tetragonal LaInBi [I41md] | revPBE | theoretical bandgap energy: 0.00 eV
Mg2ZnHgSTe3 [Pmm2], +0.5% biaxial strain in the (001) plane | HSE06@PBE | theoretical bandgap energy: 1.34 eV
orthorhombic chromium niobate (CrNbO4) [Cmcm], lattice parameters set to CrVO4 values | SCAN | theoretical bandgap energy: 1.90 eV [measured: unstrained CrNbO4 (alloy, P42/mnm): band gap 2.39 eV (UV-vis diffuse reflectance)]
orthorhombic zinc germanium nitride | HSE06@PBE | theoretical bandgap energy: 3.26 eV [measured: band gap 3.3 eV (orthorhombic)]
tetragonal yttrium tantalate (YTaO4) [P-4m2] | HSEsol | theoretical bandgap energy: 3.84 eV [measured: YTaO4 (P2/c): band gap 5.1 eV (powder, absorption edge and luminescence excitation)]
α-calcium fluoride, (111) biaxial strain, ε∥ = +1%, ε⊥ = 0 | HSE06@PBE | theoretical bandgap energy: 9.70 eV [measured: unstrained CaF2 (Fm-3m): band gap 12.1 eV (bulk)]
tetragonal PbCaZr2O6 [P4/mmm] | DFT (r2SCAN) | theoretical bandgap energy: 3.35 eV
cubic Ba2ZrTiO6 [Fm-3m], ε_[110] = +1.5%, uniaxial | DFT-PBEsol | theoretical bandgap energy: 2.31 eV [measured: unstrained Ba2ZrTiO6 (alloy, Pm-3m): band gap 3.3 eV (diffuse reflectance)]
hexagonal ordered W0.25Mo0.75Se2 [P-6m2], (0001) biaxial strain, ε∥ = +1.5%, ε⊥ = 0 | PBE0@PBE | theoretical bandgap energy: 1.94 eV
tetragonal Na2ClF [P4/mmm] | r²SCANh | theoretical bandgap energy: 6.80 eV
PbSn2C3 [P3m1], -2% uniaxial strain along [0001] | DFT-PBE (remark: doubtful: the gap is so narrow that the bands may be crossed or inverted) | theoretical bandgap energy: 0.14 eV
orthorhombic lanthanum aluminate (LaAlO3) [Imma], under biaxial strain of +3.6% in the (001) plane | HSE06@PBE | theoretical bandgap energy: 5.43 eV [measured: unstrained LaAlO3 (perovskite): band gap 5.6 eV (d-state bandgap)]
germanium selenide (GeSe), nanosheet | HSEsol | theoretical bandgap energy: 1.07 eV
Ge2Si3C5 [P3m1], +1.5% biaxial strain in the (0001) plane | DFT-PBE | theoretical bandgap energy: 1.92 eV
rock-salt cesium iodide | GW (G₀W₀@PBE) | theoretical bandgap energy: 5.98 eV [measured: CsI (phase not stated): band gap 6.2 eV (Tl-activated, approximate)]
trigonal SrGaAl2Si [P-3m1], ε_[1-100] = +2%, uniaxial | WC | theoretical bandgap energy: 0.00 eV
wurtzite beryllium selenide | PBEsol+D3 | theoretical bandgap energy: 3.02 eV [measured: BeSe (F-43m): band gap 4.0 eV]
rhombohedral ScIn3O6 [R3] | DFT-PBE | theoretical bandgap energy: 1.99 eV
orthorhombic GaB5As6 [Pmm2] | HSE06@PBE | theoretical bandgap energy: 1.09 eV
monoclinic ordered GeS0.25Se0.75 [Pm], P = 4 GPa | hybrid DFT (HSE06) | theoretical bandgap energy: 0.84 eV [measured: GeS0.25Se0.75 (alloy, Pnma): band gap 1.27 eV (nanostructure, diffuse reflectance)]
orthorhombic GeSi2O6 [C222], under biaxial strain of +3% in the (010) plane | HSE06@PBE | theoretical bandgap energy: 6.33 eV
orthorhombic TiGe2O6 [C222], P = 5 GPa | DFT-PBE | theoretical bandgap energy: 4.23 eV
rhombohedral GeSi2N4 [R3m] | GFN1-xTB (tight binding) | theoretical bandgap energy: 2.73 eV
monoclinic GaSb3Se2Te4 [Cm] | vdW-DF-cx | theoretical bandgap energy: 0.00 eV